{"compound": "layered Li2MnO3", "space_group": "C2/m", "system": "+1.5% uniaxial strain along [100]", "method": "PBEsol", "remark": "not the ground state", "net magnetic moment μ [μB/atom]": 0.50}
{"compound": "Mo1 N4 Nb2 Ti1", "space_group": "P2/m", "method": "WC", "volume [Å³/atom]": 10.3}
{"compound": "trigermanium tetranitride (Ge3N4)", "space_group": "P31c", "system": "+2.4% uniaxial strain along [0001]", "observed": "unstrained Ge3N4 (P31c): a = 8.202, c = 5.941 Å (powder); unstrained Ge3N4 (α, P31c): density 5.25 g/cm³", "method": "PBEsol", "cell parameter a [Å]": 8.178, "unit-cell parameter c [Å]": 6.092, "density [g/cc]": 5.156, "average nearest-neighbor distance [Å]": 1.840, "shortest Ge nearest-neighbour distance [Å]": 1.833, "maximum first-shell bond length around germanium [Å]": 1.864}
{"compound": "rock-salt SrTe", "space_group": "Fm-3m", "system": "-1.2% biaxial strain in the (111) plane", "observed": "unstrained SrTe (Fm-3m): smallest direct gap 3.6 eV (optical spectroscopy)", "method": "GW (G0W0@PBE)", "computed energy gap [eV]": 2.65}
{"compound": "AlB2-type niobium diboride", "method": "rev-vdW-DF2", "DOS near E_F (about ±0.2 eV) [states/eV per atom]": 0.336, "average Fermi velocity [10⁵ m/s]": 8.338}
{"compound": "Ag2 Ga1 In1 O4", "space_group": "P2/m", "method": "PBEsol", "lowest optical phonon frequency at Γ (imaginary shown as negative) [cm^-1]": 70.69}
{"compound": "LiAgGa2Si2", "space_group": "P-3m1", "system": "at 6 GPa", "method": "PBEsol", "DOS near E_F (about ±0.2 eV) [states/eV per atom]": 0.236}
{"compound": "Al1 Cd3 In1 O6", "space_group": "R3m", "method": "r2SCAN", "computed E_g^dir [eV]": 0.491}